| Crystal | Symmetry | System | experimental value | Theory | Remark | Result |
|---|---|---|---|---|---|---|
| ScIn3O6 | Cm | - | - | DFT (PBE) | doubtful: it includes the strain energy of another functional's geometry | E_form -2.0 eV atom⁻¹ |
| MnNBr | P-6m2, No. 187 | - | - | rVV10 | not the ground state | atomic volume 19 Å³ per atom |
| NaTl-type lithium aluminide | - | - | formation enthalpy -13 kcal/mol (298 K) | DFT (PBEsol) | - | E_form -0.2 eV atom⁻¹ |
| ordered GeS0.5Se0.25Te0.25 | Pm, No. 6 | - | - | optB88-vdW | - | theoretical E_g 0.8 eV |
| ordered Ba0.25Sr0.75MnO3 | P-6m2, No. 187 | - | - | PBE+U | - | E_form -2.5 eV atom⁻¹ |
| Ba2ScNbO6 | P4/mmm, No. 123 | [110] axis strained uniaxially by +1% | - | r2SCAN meta-GGA | - | atomic volume 14 Å³ per atom |
| TlH2F | P4/mmm, No. 123 | - | - | DFT (PBE) | - | atomic volume 17 Å³ per atom |
| HfWN2 | P-6m2, No. 187 | - | - | DFT-LDA | - | density of states N(E) averaged over approximately E_F ± 0.2 eV 0.170 states/eV per atom; average Fermi velocity 2.686 10⁵ m/s; G_VRH 220.8 GPa; Young's modulus E in the Hill approximation 546.4 GPa; elastic constant C11 630.4 GPa; elastic constant C12 211.8 GPa |
| ordered In0.5Ga0.5S0.5Se0.5 | P-6m2, No. 187 | -1.5% biaxial strain parallel to (0001) | - | PET-OMAD-S+D3(BJ) (machine-learned potential) | without LO-TO splitting | maximum zone-center phonon frequency (no LO-TO splitting) 334 cm^-1 |
| SrCa6Pb | P4/mmm, No. 123 | - | - | SevenNet-0 (machine-learned potential) | - | elastic constant C44 8.24 GPa |
| TaRe | Cmmm | - | - | MACE-MPA-0 (machine-learned potential) | - | E_form -0.2 eV atom⁻¹ |
| HgSnSe3 | P3m1 | +1.2% uniaxial strain along [11-20] | - | PBE+D3(BJ) | - | theoretical E_g 0.0 eV |
| Fe2Pt2Cu3 | I4/mmm, No. 139 | - | - | DFT (PBEsol) | - | density of states N(E) averaged over approximately E_F ± 0.2 eV 0.556 states/eV per atom; spin polarization near E_F -38.57 %; highest spin moment of any atom 2.866 μ_B |
| VWC2 | Pmm2, No. 25 | -1.5% biaxial strain parallel to (001) | - | SCAN | - | theoretical E_g 0.0 eV |
| ScCu2InO4 | C2/m, No. 12 | - | - | DFT-LDA | - | B_0 150 GPa |
| half-Heusler MgCuSb | F-43m | - | - | WC | - | density of states N(E) averaged over approximately E_F ± 0.2 eV 0.141 states/eV per atom |
| LuCr6Si6 | P6/mmm, No. 191 | - | - | DFT (PBE) | - | a-axis length 4.963 Å; unit-cell parameter c 8.077 Å |
| BaCa2PbS | P4/mmm, No. 123 | - | - | DFT (PBE) | without LO-TO splitting | maximum zone-center phonon frequency (no LO-TO splitting) 302 cm^-1 |
| ordered CuInS1.5Se0.5 | C2, No. 5 | - | CuInS1.5Se0.5 (alloy, I-42d): band gap 1.33 eV (film, 295 K, optical transmission) | DFT (PBE) | doubtful: the gap is so narrow that the bands may be crossed or inverted | theoretical E_g 0.1 eV |
| ordered Hf0.75Zr0.25O2 | P-42m, No. 111 | - | - | DFT (PBEsol) | - | atomic volume 11 Å³ per atom |
| CuAlSSe | R3m | - | - | DFT-LDA | - | E_form -0.7 eV atom⁻¹ |
| MgSc2O4 | I4/mmm, No. 139 | - | - | SevenNet-l3i5 (machine-learned potential) | - | atomic volume 11 Å³ per atom |
| ThAl2 | P6/mmm, No. 191 | - | volume 23.13 Å³/atom (diffraction) | LDA+SOC | - | atomic volume 22 Å³ per atom |
| CuAlW2O8 | P2, No. 3 | - | - | MACE-MPA-0 (machine-learned potential) | - | B_0 155 GPa |
| tetradymite-type Sb2SeTe2 | - | -0.75% biaxial strain parallel to (0001) | - | PBE+D3(BJ) | - | lowest q = 0 optical phonon frequency ν_opt (minus sign if imaginary) 49.46 cm^-1 |
| In2GaAl3P6 | P3m1 | - | - | PET-OMat-S (machine-learned potential) | - | elastic constant C44 34.20 GPa; ν_H 0.266; Vickers hardness predicted by an empirical model 6.014 GPa; polycrystalline longitudinal elastic wave velocity v_l 6.006 km s⁻¹; aggregate shear-wave velocity V_S 3.392 km s⁻¹; θ_D^el 397.1 K |
| Mg5AgAuZn5 | Pm, No. 6 | -0.5% biaxial strain parallel to (010) | - | DFT (PBE) | doubtful: the average over energy may be far from the value at the Fermi level itself, and can even change the other way | density of states N(E) averaged over approximately E_F ± 0.4 eV 0.329 states/eV per atom |
| ordered Ge0.5Sn0.5S0.5Se0.5 | R3m, No. 160 | at 4 GPa | - | DFT (PBEsol) | - | volume change -6.449 % |
| GaVTe4 | P-6m2, No. 187 | - | - | r2SCAN+rVV10 | - | magnetic moment per atom 0.2 Bohr magnetons per atom |
| SrNi2B2O6 | I4/mcm, No. 140 | - | - | PBE+U | - | atomic volume 13 Å³ per atom |
| ordered GaP0.2As0.8 | Cm, No. 8 | - | - | TPSS | - | m_e* 0.04 m_0 |
| Au2PdInSn4 | P2/m, No. 10 | (001)-plane biaxial strain: +1.5%, cell clamped out of plane | - | WC | - | density of states N(E) averaged over approximately E_F ± 0.2 eV 0.440 states/eV per atom |